Simulation summary

NiAs-type PtSn (P6_3/mmc, #194), -2% uniaxial strain along [11-20] / GGA-PBEsol / V/N 19.9 Å³/atom; vs measured: unstrained PtSn (P63/mmc): volume = 19.91 Å³/atom (diffraction)
ordered Ge2.5Si0.5N4 (I-4, #82), -2.4% biaxial strain in the (001) plane / PET-MAD-S 1.6 (machine-learned potential) / energy relative to the unstrained structure 11.05 meV/atom / average in-plane stress (tensile positive) -6.684 GPa
NaBiOTe (P4/nmm, #129) / SevenNet-l3i5 (machine-learned potential) (remark: without LO-TO splitting) / maximum zone-center phonon frequency (no LO-TO splitting) 398 cm⁻¹
Sr2CoIn3 (P6_3/mmc, #194) / GGA-PBE / cell length a 6.241 Å / c-axis length 9.308 Å
AlB3N3P (Cm, #8), +1% biaxial strain in the (001) plane / GGA-PBEsol (remark: doubtful) / hole conductivity effective mass (directional harmonic mean) 0.402 m₀
ordered Sn0.25Ge0.75 (P-6m2, #187) / r²SCAN / cell length a 4.173 Å / c-axis length 13.69 Å / theoretical density 5.413 g/cc / mean nearest-neighbor separation 2.497 Å / min. Sn–1NN distance 2.596 Å / distance from Sn to its farthest first-shell neighbor 2.837 Å
Pb2ZrGeO6 (Amm2, #38) / SevenNet-l3i5 (machine-learned potential) / formation energy -1.91 eV atom⁻¹
Pb3Ge3WO12 (R3, #146) / PBE0@PBE / calculated lowest direct bandgap 5.797 eV
RuBC (P-6m2, #187) / GGA-PBEsol (remark: not the ground state) / net magnetization 0.21 μB/atom
WPd (P4/mmm) / GGA-PBE / V/N 15.4 Å³/atom
BaGaGeH (P3m1, #156) / GGA-PBEsol (remark: doubtful) / mean nearest-neighbor separation 2.165 Å
In2O3 (Pnma, #62) / r²SCAN (remark: doubtful: it includes the strain energy of another functional's geometry) / structural energy difference relative to the Ia-3 form 230.1 meV/atom
CdHgS2 (P3m1), -1.2% biaxial strain in the (10-10) plane / Stillinger-Weber (force field) / energy relative to the unstrained structure 2.758 meV/atom / average in-plane stress (tensile positive) -1.489 GPa
Mn5Si3 (P63/mcm), -1% uniaxial strain along [11-20] / RPBE / electronic density of states near the Fermi level (within about 0.4 eV) 1.149 states/eV per atom
ordered Na0.25Li1.75O (Cm, #8), +1% biaxial strain in the (010) plane / GGA-PBE (remark: doubtful) / hole conductivity effective mass (directional harmonic mean) 2.342 m₀
Sc2GaN3 (P-3m1, #164) / GW (G0W0 from LDA) / calculated lowest direct bandgap 3.158 eV